DFT-PBE run on strontium gallate in P21/c, monoclinic finished: static dielectric constant = 11.2; vs lab value: static permittivity = 9.2 (ceramic, microwave frequency, sintered at 1275 C)
r2SCAN+D4 run on ceria (CeO2) in Fm-3m finished: static dielectric constant = 28.0; vs lab value: static permittivity = 21.2
BLYP run on B3 aluminum phosphide finished: static dielectric constant = 10.3; vs lab value: static permittivity = 9.8 (zincblende, 298 K)
revPBE run on delafossite CuAlO2 in R-3m finished: static dielectric constant = 9.8; vs lab value: static permittivity = 5.5 (single crystal, along c, polarized infrared reflectance)
revPBE run on wurtzite GaN in P63mc finished: static dielectric constant = 11.1; vs lab value: static permittivity = 9 (hexagonal, 298 K)
revPBE+D3 run on bismuthinite (bismuth sulfide) in Pnma, orthorhombic finished: static dielectric constant = 65.9; vs lab value: static permittivity = 100 (single crystal)
RPBE run on zinc-blende ZnS in F-43m, cubic finished: static dielectric constant = 9.7; vs lab value: static permittivity = 8.9 (300 K, oscillator fit to infrared reflectivity)
PBE+D3 run on tetragonal barium peroxide finished: static dielectric constant = 16.6; vs lab value: static permittivity = 10.7 (298 K, at 2 MHz)
PBE+D3 run on ZnMoO4 in P-1 (remark: D3 may have made this false) finished: static dielectric constant = 9.1; vs lab value: static permittivity = 8.67 (ceramic, microwave frequency)
r2SCAN+rVV10 run on tetragonal spinel LiZnNbO4 in P4322 finished: static dielectric constant = 15.8; vs lab value: static permittivity = 14.6 (powder, microwave resonance at 8.7 GHz)
PBE0 run on magnesium thiogallate in C2/c, monoclinic finished: static dielectric constant = 9.1
r2SCAN+D4 run on weissbergite (thallium antimony sulfide) finished: static dielectric constant = 45.8; vs lab value: static permittivity = 11.891 (300 K)
DFT (LDA) run on Ca2InNbO6 in P21/c finished: static dielectric constant = 26.2; vs lab value: Ca(In0.5Nb0.5)O3 (alloy, perovskite): static permittivity = 30 (ceramic, microwave frequency)
HSEsol run on cubic double perovskite barium zinc tungstate finished: static dielectric constant = 30.4; vs lab value: static permittivity = 29.1 (ceramic, at 6.8 GHz, sintered at 1330 C)
r2SCANh run on tetragonal strontium molybdate finished: static dielectric constant = 9.0; vs lab value: static permittivity = 9.49 (ceramic, microwave frequency)
r2SCAN+rVV10 run on Ruddlesden-Popper Sr2TiO4 in I4/mmm finished: static dielectric constant = 49.5; vs lab value: static permittivity = 39.41 (tetragonal Ruddlesden-Popper n=1, ceramic, Hakki-Coleman dielectric resonator)
r2SCAN0 run on orthorhombic germanium monosulfide finished: static dielectric constant = 13.0; vs lab value: static permittivity = 25.1 (along c)
DFT (r2SCAN) run on layered perovskite lanthanum dititanate in P21, monoclinic finished: static dielectric constant = 61.5; vs lab value: static permittivity = 46 (perovskite layer, ceramic, 298 K, textured, free (unclamped))
DFT (r2SCAN) run on lead fluoride in Fm-3m, cubic finished: static dielectric constant = 30.7; vs lab value: static permittivity = 29.3 (cubic)
RPBE run on BaCuB2O5 in C2, monoclinic finished: static dielectric constant = 11.1; vs lab value: static permittivity = 7.3 (ceramic, microwave frequency)
revPBE run on TbFeO3 in Pnma finished: static dielectric constant = 54.1; vs lab value: static permittivity = 21.7 (orthorhombic perovskite, single crystal, along c, 300 K, infrared reflectivity fit)
PBE+D3 run on cubic double perovskite barium magnesium tungstate finished: static dielectric constant = 22.1; vs lab value: static permittivity = 19 (complex perovskite, at microwave frequency)
r2SCAN, with HSE06's ε∞ run on TbMnO3 in Pnma finished: static dielectric constant = 17.3; vs lab value: static permittivity = 20.27 (single crystal, along c, 300 K, infrared reflectivity)
DFT (r2SCAN) run on boron carbide in Cm, monoclinic finished: static dielectric constant = 7.8; vs lab value: B4C (rhombohedral, R-3m): static permittivity = 10